Simulation summary

1. Mn2VSe4 (space group No. 12): r2SCAN meta-GGA volume 20.4 Å³ per atom
2. C7H7N5O2S (space group No. 2): r2SCAN+rVV10 volume 10.2 Å³ per atom [observed: volume = 10.99 Å³/atom (296 K, diffraction)]
3. Zr2NiPdCu2Al2 (space group No. 115): r2SCAN meta-GGA volume 15.1 Å³ per atom
4. Ta2Pd3S8 (space group No. 55): r2SCAN meta-GGA volume 20.9 Å³ per atom
5. C2H7GdO8S (space group No. 2): r2SCAN+rVV10 volume 9.1 Å³ per atom [observed: volume = 9.39 Å³/atom (293 K, diffraction)]
6. Rb2ErTmSe4 (space group P2/m): r2SCAN+rVV10 volume 29.3 Å³ per atom
7. Pd6Cu5S (space group No. 71): r2SCAN meta-GGA volume 13.4 Å³ per atom
8. Ir2TiIn (space group I4/mmm): r2SCAN meta-GGA volume 15.7 Å³ per atom
9. C6H6AgNO2 (space group No. 14): r2SCAN+rVV10 volume 9.7 Å³ per atom [observed: volume = 10.20 Å³/atom (150 K, diffraction)]
10. BaTiNiP2 (space group No. 119): r2SCAN meta-GGA volume 20.2 Å³ per atom
11. Na2TiWO6 (space group No. 99): r2SCAN meta-GGA volume 11.6 Å³ per atom
12. Ba3SbP (space group Cmmm): r2SCAN+rVV10 volume 41.4 Å³ per atom